Calculated properties

PBEsol predicts that the lutetium barium copper oxide LuBa2Cu3O6 (P4/mmm) (-0.8% biaxial strain in the (001) plane) (remark: doubtful: the average over energy may be far from the value at the Fermi level itself, and can even change the other way) has a density of states within about 0.4 eV of the Fermi energy of 0.360 states/eV per atom.
PBE+D3(BJ) predicts that AlAgOSe (Pmm2) has a volume of 23.8 Å³ per atom.
PBEsol gives the lanthanum titanium aluminum oxide LaTiAl2O6 (P4/mmm) a net spin moment of 0.10 μB per atom.
LDA predicts that the lanthanum ruthenium aluminum oxide La2RuAlO6 (I4/m) has a density of states within about 0.2 eV of the Fermi energy of 0.466 states/eV per atom, a spin polarisation in the vicinity of the Fermi level of -68.64 % and a largest atomic spin magnetic moment of 0.687 Bohr magnetons.
PBE gives B2 ZnMn (Pm-3m) (-0.8% biaxial strain in the (001) plane) a net spin moment of 0.00 μB per atom.
optB86b-vdW predicts that Cd2SbTaAs4 (Pmm2) has a volume of 28.5 Å³ per atom.
PBEsol predicts that magnesium germanium nitride (MgGeN2) (R3m) has a lowest zone-center optical phonon frequency (negative if imaginary) of 151.2 cm-1.
PBE0@PBE gives rock-salt NaF (Fm-3m) (+3% shear strain between [001] and [110]) a computed band gap of 8.92 eV. In the lab, unstrained NaF (Fm-3m) shows an optical gap of 10.6 eV (lowest absorption peak).
PBE gives the lanthanum lutetium aluminum oxide LaLuAl2O6 (R32) an electron band mass of 1.83 m₀.
MACE-MPA-0 (machine-learned potential) gives Fe6ZnSi (P2/m) a volume of 11.9 Å³ per atom.
r2SCAN gives the tungsten molybdenum oxide WMoO6 (Cmm2) an a of 10.72 Å, a b-axis length of 10.74 Å, a lattice parameter c of 3.913 Å, a D_calc of 5.540 g cm⁻³ and a mean nearest-neighbour distance of 1.774 Å.
PBE gives the calcium zinc oxide CaZnO2 (P3m1) (-4.5% biaxial strain in the (11-20) plane) a computed band gap of 1.65 eV.